According to optPBE-vdW, Pb substituting for Sc in a sheet of scandium thiophosphate (1/6 substitution) has an IP of 6.47 eV.
At the HISS level, a two-dimensional crystal of In7GaSe5S3 (Pm) (2 layers thick) (remark: doubtful) shows an IP of 6.43 eV.
According to HISS, the KGeF2Cl(010) surface (P21/m) (11.7 Å slab) has an IP of 7.14 eV.
According to HISS, the (11-20) surface of MgCdZnSe3 (P3m1) (8.3 Å film) has an IP of 6.78 eV.
At the HSEsol level, the (101) surface of CuSO4 (P-42c) (3.9 Å film) (remark: doubtful: this k-mesh is coarse for a metal) shows an IP of 8.86 eV.
At the HSE06 hybrid DFT level, the (100) facet of LiBaGaP2 (lithium barium gallium phosphide) (C2/m) (10.8 Å slab) shows an IP of 3.68 eV.
At the PBEsol+D3(BJ) level, a (010)-oriented film of La2OS2 (film thickness ~8 Å, plane indexed on the ordered lattice, Te replacing the outermost S atoms) shows an IP of 4.35 eV.
At the rev-vdW-DF2 level, a two-dimensional crystal of 4H-gallium selenide (2 layers thick) shows an IP of 5.67 eV. As measured, GaSe (P-6m2) has an ionisation energy of 5.4 eV (ultraviolet photoemission in ultrahigh vacuum).